Computed values

Ag3Au4 (Immm, #71); EAM (force field); modulus of rigidity (Hill average) 33.68 GPa; VRH Young's modulus 93.68 GPa; polycrystalline Poisson's ratio ν (Hill average) 0.391; longitudinal sound speed in the polycrystalline material 3.455 km/s; transverse wave speed cT in a polycrystalline solid 1.463 km/s; ΘD (elastic) 192.4 K
C4HfSiTa2 (P3m1, #156); PBEsol; K0 193 GPa
NaCl-type mercuric telluride, P = 2 GPa; r2SCAN; lattice constant a 6.029 Å; density ρ 9.950 g/cm3; ⟨dNN⟩ 3.014 Å; shortest Hg–neighbor distance in the first coordination shell 3.014 Å; distance from mercury to the furthest atom in its first coordination sphere 3.014 Å; volumetric strain -3.346 %; vs experimental value: HgTe (F-43m) at ambient pressure: density = 8.079 g/cm³ (single crystal, 290 K)
Al3CeIn5Pd2 (Cm, #8), (100) biaxial strain, ε = +1.5%; HSE06; calculated bandgap 0.00 eV
AsTeU (I4/mmm, #139); r2SCAN; magnetic moment per atom 0.83 μB per atom; vs experimental value: saturation moment per atom = 0.43 μB (magnetization)
Ge2PtTi6 (P-62m, #189); LDA; density of states within about 0.2 eV of the Fermi energy 1.012 states/eV per atom
CdSbTi4 (P-6m2, #187); PBEsol+DMFT; largest lasting magnetic moment of any d shell in the paramagnetic regime 0.335 μB; maximum instantaneous local moment of a d shell 1.739 μB; quasi-particle mass in units of the bare band mass 1.307
C4H9Sb7 (P21/m, #11); r2SCAN+D3(BJ); ⟨dNN⟩ 1.616 Å
Ni3Sb (I4/mmm, #139); PBEsol; c13 169.9 GPa; c33 241.8 GPa; c44 74.47 GPa; polycrystalline Poisson's ratio ν (Hill average) 0.360; longitudinal sound speed in the polycrystalline material 5.242 km/s; transverse wave speed cT in a polycrystalline solid 2.451 km/s
MoNbSeTe3 (P3m1); rVV10; formation energy -0.38 eV atom⁻¹
MgAg2SnSe4 (I-42m), +0.75% biaxial strain in the (110) plane; HSE06; out-of-plane strain ε⊥ for the (110) orientation -0.694 %
Hf2NbS5Te (P3m1, #156); rVV10; atomic volume 23.0 A^3/atom
Br2Ca2FH (P-4m2, #115); HSE06; calculated Eg (direct) 5.604 eV
AgF3Li2 (P-3m1, #164), P = 6 GPa; AM05 (remark: doubtful); harmonic mean of the directional hole effective masses 2.586 m_0
Fe3Co4Ga (P4/mmm); PBEsol; magnetic moment per atom 1.76 μB per atom
half-Heusler TiNiSn (F-43m); HSE06; calculated Eg (direct) 1.580 eV